First-principles data

[PBEsol+DMFT at 600 K with J = 0.3 eV, paramagnetic] CaNi4O6 (space group Cmcm, No. 63), j: 0.3, double counting: following, bands: pbesol, kelvin: 600: paramagnet's gap by DMFT = 0.0 eV, paramagnet's largest lasting local moment along one axis by DMFT = 1.36 μB, largest instantaneous local moment along one axis by DMFT = 1.62 μB
[AFQMC on the volume (with the RPA's size correction)] CuGaSnSe4 (space group I-4, No. 82): bulk modulus by AFQMC = 40.6 GPa, volume by AFQMC = 24.40 Å³ per atom, correction by AFQMC to the volume = -3.0 %
[DFT-r2SCAN] Ti3VSe6 (space group R-3, No. 148): formation energy = -1.30 eV per atom
[DFT-r2SCAN] LiCuTe(1 1 1) surface (space group F-43m, No. 216) (remark: may be polar): surface energy = 0.63 J/m²
[DFT-r2SCAN] Li2CaGeSe4 (space group I-42m): magnetic moment = 0.00 μB per atom
[r²SCAN+rVV10] Cs2WS4 (space group Pnma), (001) surface: surface energy = 0.20 J/m²
[TASK] Ag3F5 (space group P21/m): theoretical excess of the least direct gap over the band gap in TASK = 0.03 eV
[DFT-r2SCAN] SrV3O8 (space group Cm, No. 8) (remark: the magnetic order is undecided): largest atomic moment = 0.56 μB, magnetisation = 0.08 T, lead of parallel spins over the best other order = 0.0 meV per magnetic atom
[DFT-r2SCAN] LaRhSb (space group Pnma, No. 62): formation energy = -1.10 eV per atom
[DFT-r2SCAN] MgSb2O6 (space group C2/m, No. 12): volume = 12.3 Å³ per atom; vs measured: MgSb2O6 (P42/mnm): volume = 10.97 Å³/atom (diffraction)
[r²SCAN+U] CoAl3O6 (space group R3, No. 146): volume = 8.5 Å³ per atom
[DFT-r2SCAN] Ta6Mo5Mn (space group Immm), (101) surface: work function = 4.06 eV
[DFT-r2SCAN] BaNb2O3(AsO4)2 (space group R-3m, No. 166): formation energy = -2.34 eV per atom
[DFT-r2SCAN] La12Co6Tl (space group Im-3, No. 204): formation energy = -0.07 eV per atom
[r²SCAN+rVV10] monoclinic VTe2 (remark: the magnetic order is undecided): magnetic moment = 0.50 μB per atom
[DFT-r2SCAN] B6As(10-14) surface (space group R-3m, No. 166) (remark: may be polar): surface energy = 2.75 J/m²